Calculated properties

When a neutral vacancy on the Zn sublattice in monoclinic ZnRhY6 (C2/m) (32 atoms per supercell, pure elements as reference) is calculated with HSE06 (remark: doubtful: it includes the strain energy of another functional's geometry), the defect formation energy is 0.8 eV.
When a neutral vacancy on the Si sublattice (4-fold site) in tetragonal Ni3YSi3 (I4/mmm) (supercell size: 28 atoms) is calculated with r²SCAN, the electronic density of states near the Fermi level (within about 0.4 eV) is 0.447 states/eV per atom.
When rhombohedral RbBr (R3m) is calculated with HSE06, the V/N is 42 Å^3/atom. In experiments on RbBr (Fm-3m), the volume is 40.65 Å³/atom (diffraction).
When tetragonal Sn4Cu3AgNi8 (P4/mmm) is calculated with HISS, the electronic density of states near the Fermi level (within about 0.4 eV) is 0.322 states/eV per atom.
When Rh2Pd3 (R-3m) is calculated with PBEsol+DMFT, the largest screened d-shell local moment in the paramagnetic phase is 0.197 μB, the maximum short-time (τ = 0) d-shell moment is 1.350 μB and the quasiparticle mass enhancement is 1.232.
When a neutral vacancy on the Ag sublattice (10-fold site) in monoclinic Ga4Ag8Sr (C2/m) (26 atoms per supercell, pure elements as reference) is calculated with PBEsol+D3(BJ) (remark: doubtful: it includes the strain energy of another functional's geometry), the defect formation energy is 1.1 eV.
When cubic RhTiAs (F-43m) is calculated with HSE06, the shear modulus (VRH average) is 65.82 GPa, the aggregate Young's modulus Y (VRH) is 176.1 GPa, the single-crystal elastic constant C11 is 242.1 GPa, the single-crystal elastic constant C12 is 149.9 GPa, the single-crystal elastic constant C44 is 83.57 GPa and the Poisson's ratio νH in the Hill approximation is 0.338.
We ran rVV10 on a neutral vacancy on the Se sublattice (site 5 of 7) in trigonal SnHf3SSe7 (P3m1) (36 atoms per supercell, pure elements as reference) (remark: doubtful) and found that its defect formation energy is 3.4 eV.
When hexagonal Ga5Sr (P6/mmm) is calculated with PET-OMAD-S (machine-learned potential), the single-crystal elastic constant C44 is 21.02 GPa, the Poisson's ratio νH in the Hill approximation is 0.304, the vL (polycrystal) is 3.516 km s⁻¹, the polycrystalline shear wave velocity is 1.866 km s⁻¹ and the elastic-constant Debye temperature TD is 227.3 K.
We ran LDA on a (10-10)-oriented surface of hexagonal CoFe3Ta2 (P6_3/mmc) (12.2 Å slab) and found that its net magnetization is 0.9 Bohr magnetons per atom.
We ran rSCAN on monoclinic Ta2MgO6 (C2/m) and found that its V/N is 12 Å^3/atom. In experiments on Ta2MgO6 (P42/mnm), the volume is 11.38 Å³/atom (diffraction).
When rhombohedral Ge2SeTe (R3m) is calculated with LDA, the hole conductivity effective mass (directional harmonic mean) is 0.248 mₑ.
When LiCdInTe2Se (P1) is calculated with r²SCAN, the bulk modulus B is 31 GPa.
We ran r²SCAN on InAlP2 (Cm) and found that its density is 3.680 g/cm^3, its mean nearest-neighbour (NN) spacing is 2.428 Å, its a-axis length is 17.54 Å, its b is 4.018 Å, its length of lattice vector c is 8.042 Å and its conventional unit cell angle β is 103.3 °.
When Rh incorporated on the S sublattice (site 2 of 3) in monoclinic TiS3 (P2_1/m) (1 of 24 replaced) is calculated with HSEsol, the computed largest Eg near the Fermi energy is 0.360 eV, the computed energy gap between occupied and unoccupied states is 0.360 eV, the total spin magnetic moment of the cell is 1 μB and the largest local spin magnetic moment μ_spin is 0.709 μB. When undoped TiS3 (P21/m) is measured, the band gap is 1.0 eV.
When Sc substituting for Hf in HfRh3B (Pm-3m) (1 in 7) is calculated with r2SCAN+rVV10+SOC, the energy of substitution is -0.2 eV.